First-principles data

Al4 Y1 Zn3 (P4/mmm) by r²SCAN => basal-plane ρ_e-ph at 300 K 9.097 μΩ-cm, phonon-limited resistivity along the c axis at 300 K 30.99 μΩ-cm, electron-phonon coupling parameter 0.247, electron mean free path (EMFP) at 300 K 18.93 nm
C2 N2 S2 Zn1 (C2/m) by r²SCAN => calculated direct gap E_g,dir 3.868 eV
Hf2ZnN (P63/mmc), at 6 GPa by DFT-LDA => mean atomic volume 14.4 Å3/atom
Se3 Y2 (C2/m) by r²SCAN => ΔH_f -2.21 eV per atom
ordered GeS0.2Se0.6Te0.2 (R3m) by r²SCAN => effective mass of electrons 0.25 m0
zinc-blende BP (F-43m), +1.5% shear strain between [001] and [110] by RS-DDH => calculated direct gap E_g,dir 3.963 eV [experiment: BP (F-43m): smallest direct gap 4.25 eV (film, photo- and electroreflectance)]
Ag5Co (P4/mmm) by GGA-PBEsol => v_t (polycrystal) 1.956 km s⁻¹, elastic-constant Debye temperature T_D 262.1 K
N3 Ti2 Zr1 (I4/mmm), in the unit cell of Ti2NbN3 by GGA-PBEsol => electronic DOS in a window of about ±0.2 eV centered on the Fermi energy 0.356 states/eV per atom
ordered In0.25Al0.75N (R3m), +3.6% biaxial strain parallel to (0001) by r²SCAN => elastic strain energy 36.37 meV per atom, mean in-plane normal stress in the tension-positive convention 13.29 GPa
ordered MgPbSe1.5Te0.5 (Cm) by GGA-PBEsol => min. optical phonon freq. at Γ (imag. as negative) 48.07 cm-1, average high-frequency dielectric constant 13.74, static refractive index n(0) averaged over directions 3.706
ordered Hf0.5Ti0.5O2 (P2/c) by MN12-L => calculated direct gap E_g,dir 3.759 eV
LaInGe (P3m1) by GGA-PBEsol => ΔH_f -0.64 eV per atom